DFT results

| crystal | symmetry | method | atomic volume [Å³ per atom] | lab value |
|---|---|---|---|---|
| Sr3Fe2B4C4AsP | Pcca | r²SCAN | 14 | - |
| vanadium platinum antimonide (VPt2Sb3) | Imm2 | r2SCAN+rVV10 | 21 | - |
| Sr3GaO2 | Pmmn | r²SCAN | 21 | - |
| PmUSn3 intermetallic | C2/m | r²SCAN | 28 | - |
| lutetium oxide (Lu2O3) | R-3c | r²SCAN | 14 | Lu2O3 (I213): volume = 13.94 Å³/atom (diffraction) |
| SrCuZnF7 | P21 | r²SCAN | 12 | - |
| strontium titanium oxide (SrTi3O4) | Cmcm | r2SCAN+U | 14 | - |
| NbAsO3 | C2/c | r2SCAN+rVV10 | 14 | - |
| RuSF2 | P21 | r2SCAN+rVV10 | 15 | - |
| lithium magnesium hydride (LiMgH3) | R-3 | r²SCAN | 10 | - |
| MnCo7Al6 | R-3 | r²SCAN | 11 | - |
| scandium nickel phosphide (Sc3Ni20P6) | Fm-3m | r²SCAN | 12 | - |
| Co2PdGa2 intermetallic | Immm | r²SCAN | 13 | - |
| CaC2-III | C2/m | r²SCAN | 16 | CaC2 (P-1): volume = 16.32 Å³/atom (diffraction) |
| TlAuSe | Cmcm | optB86b-vdW | 29 | - |
| Cu2ZnNiO5 | P1 | r2SCAN+U | 11 | - |
| TcMn2C | Pnma | GGA-PBEsol | 10 | - |
| Mg2Ti3 intermetallic | C2/m | r²SCAN | 19 | - |
| praseodymium zinc tungsten nitride (PrZn3WN5) | Ima2 | r²SCAN | 13 | - |
| CrTiO4 | Pna21 | r2SCAN+U | 10 | - |
| hafnium nickel nitride (HfNi2N) | P4/nmm | r²SCAN | 12 | - |
| tantalum silicide (Ta4Si) | Cmmm | r²SCAN | 17 | - |
| LaVMn2 intermetallic | P4/nmm | r²SCAN | 20 | - |
| SrZn2MoN4 | I-42d | r²SCAN | 15 | - |